Calculated properties

According to SevenNet-l3i5 (machine-learned potential), cubic YB6 (space group Pm-3m) has a compression modulus of 175 GPa. As measured, YB6 (Pm-3m) has a bulk modulus of 165.9 GPa (cubic CaB6-type, 300 K, synchrotron X-ray diffraction in diamond anvil cell).
According to PET-MAD-S 1.6 (machine-learned potential), trigonal In6P5As (space group P3m1) has a compression modulus of 63 GPa.
According to PET-OMat-S (machine-learned potential), HfZr2N3 (space group P-3m1) has a compression modulus of 234 GPa.
According to revPBE+D3(BJ), Al3AsSb2 (space group Imm2) has a compression modulus of 62 GPa.
According to PET-OMat-S (machine-learned potential), trigonal Co2Pd2SiGe (space group P3m1) (remark: doubtful: it relaxed to a cell whose proportions differ from the given one's by over 8%) has a compression modulus of 127 GPa.
At the SevenNet-l3i5 (machine-learned potential) level, NiMn2Te4 (space group Fd-3m) shows a compression modulus of 44 GPa.
At the PET-MAD-S 1.6 (machine-learned potential) level, SrH2 (space group P42/mnm) shows a compression modulus of 28 GPa. Experimentally, SrH2 (P63/mmc) has a bulk modulus of 42.4 GPa (extrapolated to zero pressure from above about 7 GPa, at room temperature, by x-ray diffraction under compression, on a powder).
At the MACE-MPA-0 (machine-learned potential) level, TaSiC2 (space group Pm) shows a compression modulus of 170 GPa.
According to PET-MAD-S 1.6 (machine-learned potential), rhombohedral ZrMoCN (space group R3m) has a compression modulus of 264 GPa.
According to PBEsol, Li3Sb (space group P4/mmm) has a compression modulus of 30 GPa.
According to PBEsol, hexagonal WP (space group P-6m2) has a compression modulus of 259 GPa.
At the PET-MAD-S 1.6 (machine-learned potential) level, Sc6InN7 (space group R-3m) shows a compression modulus of 198 GPa.
According to PBEsol, cubic LiCrRu2 (space group Fm-3m) has a compression modulus of 232 GPa.
According to PET-MAD-S 1.6 (machine-learned potential), tetragonal Cs2SnPbI6 (space group P4/mmm) has a compression modulus of 15 GPa.
According to PET-OMat-S (machine-learned potential), cubic Al3RhN (space group Pm-3m) (constrained to the Fe3RhN lattice) has a compression modulus of 243 GPa.
According to PET-OMAD-S (machine-learned potential), CuAu-ordered GaAlAs2 (space group P-4m2) has a compression modulus of 65 GPa.